Ga₃BiSeTe₅ [Cm] by r2SCAN+rVV10 → enthalpy of formation -0.29 eV/atom
RbLaIn₂Cl₆ [R3], +0.8% (101̄0) biaxial strain by HSE06 → calculated VBM–CBM gap 4.42 eV
TaW₂MoCo₂ [Fmm2] by PBEsol → cell volume per atom 14.1 Å3/atom
Ga3P2As [P3m1], -3% biaxial strain in the (0001) plane by r2SCAN-L → cell volume per atom 20.2 Å3/atom
Cs₂KH₆N₃ [Cm] by HISS+SOC → me* 0.44 m₀
BaTeSe2 [P4mm], +2% biaxial strain in the (001) plane by HSE03 → average vF 4.308 10⁵ m/s
D019 YMg₃ by PBEsol → N(E) within ~0.2 eV of EF 0.843 states/eV per atom
Sc2AlO [P63/mmc] by HSE06 → enthalpy of formation -1.72 eV/atom
Ba₂LaBiO₆ [C2/m] by r2SCAN+D4 → calculated minimum direct band gap 2.824 eV [measured: optical gap = 1.77 eV (monoclinic double perovskite, powder, diffuse reflectance)]
Sc₂Co₃Ga [R3̄m], under 5 GPa by PBEsol (remark: without LO-TO splitting) → maximum zone-center phonon frequency (no LO-TO splitting) 373 cm-1
Co₃Ni₂ [C2/m] by PBEsol → cell volume per atom 10.4 Å3/atom
CuAu-ordered copper indium disulfide, +1.5% (110) biaxial strain by LDA → cell volume per atom 20.5 Å3/atom [measured: unstrained CuInS2 (I-42d): volume = 21.22 Å³/atom (diffraction)]
beryllium sulphide [P4₂/mnm] by r2SCAN → theoretical density 2.259 g/cc, ⟨dNN⟩ 2.087 Å, unit-cell parameter a 5.907 Å, c-axis lattice parameter 3.460 Å, average distance from the S site to its 4 nearest neighbors 2.110 Å [measured: BeS (cubic, F-43m): density = 2.36 g/cm³ (298 K)]
Rb2PdH2 [I4/mmm] by r2SCAN → average ε∞ 4.536, long-wavelength refractive index n∞ averaged over polarisation directions 2.130
LaAl [P6₃/mmc], using the SrAl cell parameters by LDA → N(E) within ~0.2 eV of EF 1.623 states/eV per atom
MgZr3 [Pmmn] by SCAN → N(E) within ~0.2 eV of EF 0.915 states/eV per atom
SnZn₃SSe₃ [P3m1] by MACE-MPA-0 (machine-learned potential) → enthalpy of formation -0.60 eV/atom
La₆InSn₃ [Pmm2] by vdW-DF-cx → enthalpy of formation -0.61 eV/atom
Nb₂TaIr [P4₂/mmc] by HSE06 → enthalpy of formation -0.58 eV/atom
FeNi₃Al₄ [P4/mmm], +1.2% (100) biaxial strain by EAM (force field) → energy relative to the unstrained structure 0.609 meV/atom, average in-plane stress (σxx + σyy)/2 (tensile > 0) 0.588 GPa
Pd₄SnBi [F4̄3m], using the Ag₄SnBi cell parameters by HISS → N(E) within ~0.2 eV of EF 0.885 states/eV per atom
Tl2HSI [P4mm] by HSE06 → me* 0.39 m₀
Na₃ClF₂ [P3̄m1] by SOGGA11 → lowest zone-centre optic mode frequency (negative when imaginary) 75.53 cm-1, average ε∞ 1.855, long-wavelength refractive index n∞ averaged over polarisation directions 1.362, birefringence n∥ − n⊥ relative to the optic axis -0.019
ordered PtCd₀.₅Zn₀.₅ [Pmmm], using the Pt₂AgZn cell parameters by SCAN → calculated VBM–CBM gap 0.00 eV